With PBEsol, we obtain for MgCdSe2 in R-3m a bulk modulus B_0 of 68 GPa. Calculations on RuNiAl2 in P4mm (+0.5% uniaxial strain along [001]) with PBE yield a DOS within ~0.4 eV of E_F of 0.468 states/eV per atom, a strain energy per atom of 0.238 meV/atom and a stress along the uniaxial loading direction (positive for tension) of 1.207 GPa. Calculations on Ba3HfTi2O9 in P4/mmm (+1% uniaxial strain along [001]) with PBE yield an average strain perpendicular to the loading direction of -0.237 %. When Co (Fm-3m) is measured, the bulk modulus is 182 GPa (300 K). With MACE-MPA-0 (machine-learned potential), we obtain for fcc Co a bulk modulus B_0 of 206 GPa. With Tersoff (force field), we obtain for SiGe in Cm (+2.4% uniaxial strain along [010]) a cell volume per atom of 22 Å³ per atom. With PBE, we obtain for CdIn in Pmmn (-3% biaxial strain in the (001) plane) (remark: doubtful) a mean Fermi velocity ⟨v_F⟩ of 11.54 10⁵ m/s. With PBE, we obtain for ZnFe2HfO6 in R3 (+1.5% shear strain between [0001] and [11-20]) a mean NN distance of 1.969 Å, a minimum first-shell coordination distance d_min of O of 1.946 Å and a longest O–neighbour distance in the first coordination sphere of 2.280 Å. With PET-MAD-S 1.6 (machine-learned potential), we obtain for Cd3ZnSeTe3 in R3m (remark: without LO-TO splitting) a highest phonon wavenumber at q = 0 (without LO–TO splitting) of 212 cm⁻¹. Calculations on CuCr2S4 in Fd-3m (started as Fd-3m) with PBEsol yield a DOS within ~0.4 eV of E_F of 0.414 states/eV per atom, a spin polarization near the Fermi level of 81.48 % and a maximum local spin moment of 2.645 μ_B. Calculations on Ga2AsSb in R3m (+3% uniaxial strain along [0001]) with r2SCAN yield an average strain perpendicular to the loading direction of -0.506 %. With PBE, we obtain for Pt8GeSi7 in Cm (+0.5% biaxial strain in the (010) plane) a cell volume per atom of 16 Å³ per atom. With PET-OMAD-S (machine-learned potential), we obtain for CSi5N8 in F-43m a heat of formation of -0.7 eV/atom. With CHGNet 0.3.0 (machine-learned potential), we obtain for SiGe3 in P3m1 a cell volume per atom of 23 Å³ per atom. When CuGaSe2 (chalcopyrite, I-42d) at ambient pressure is measured, the band gap is 1.73 eV (low temperature). Calculations on chalcopyrite CuGaSe2 (at 6 GPa) with LDA yield a calculated bandgap energy of 0.3 eV. With PBEsol, we obtain for GeSn2N4 in P2_1/m (+3% uniaxial strain along [001]) a strain energy per atom of 4.848 meV/atom and a stress along the uniaxial loading direction (positive for tension) of 3.590 GPa. With LAK, we obtain for a sheet of SnZnTe2 (+3% biaxial strain in its plane) a calculated bandgap energy of 1.2 eV. With LDA, we obtain for FeZnAsCl in Cm a calculated bandgap energy of 0.0 eV. With PBEsol, we obtain for HfZr3N4 in Cmmm a DOS within ~0.2 eV of E_F of 0.320 states/eV per atom. With MACE-MPA-0 (machine-learned potential), we obtain for Co3Ni2Si10 in C2/m (+3% uniaxial strain along [010]) a cell volume per atom of 13 Å³ per atom. In the lab, HfGeO4 (I41/a) shows a volume of 10.34 Å³/atom (diffraction). With PBE, we obtain for HfGeO4 in P-4m2 a cell volume per atom of 11 Å³ per atom. In the lab, unstrained GaSb (F-43m) shows a shear modulus of 34.2 GPa (isotropic average of measured elastic constants), a Young's modulus of 85 GPa (polycrystal, 298 K) and a C44 of 43.4 GPa. In the lab, unstrained GaSb (ZnS type, F-43m) shows a C11 of 88.5 GPa (single crystal, adiabatic). In the lab, unstrained GaSb (cubic, F-43m) shows a C12 of 40.33 GPa (single crystal, 298 K). In the lab, unstrained GaSb (zincblende, F-43m) shows a Poisson's ratio of 0.31. Calculations on GaSb (on the lattice of AlSb) with PET-MAD-S 1.6 (machine-learned potential) yield a Hill-averaged shear modulus G_H of 27.98 GPa, a Hill Young's modulus E_H of 69.08 GPa, a stiffness matrix element C11 of 69.05 GPa, a stiffness matrix element C12 of 30.54 GPa, a stiffness matrix element C44 of 35.94 GPa and a Poisson's ratio ν_H in the Hill approximation of 0.235. Calculations on InSc5N6 in P-3m1 with MACE-MPA-0 (machine-learned potential) yield a Hill-averaged shear modulus G_H of 132.5 GPa, a Hill Young's modulus E_H of 320.8 GPa, a stiffness matrix element C11 of 395.4 GPa, a stiffness matrix element C12 of 100.4 GPa, a stiffness matrix element C13 of 80.77 GPa and a stiffness matrix element C33 of 350.4 GPa. Calculations on RhCu in R-3m with r2SCAN (remark: doubtful: it includes the strain energy of another functional's geometry) yield an energy relative to the Pmma phase of -27.57 meV/atom. Calculations on Nb2SSe2Te in P3m1 with r2SCAN yield a calculated bandgap energy of 0.0 eV.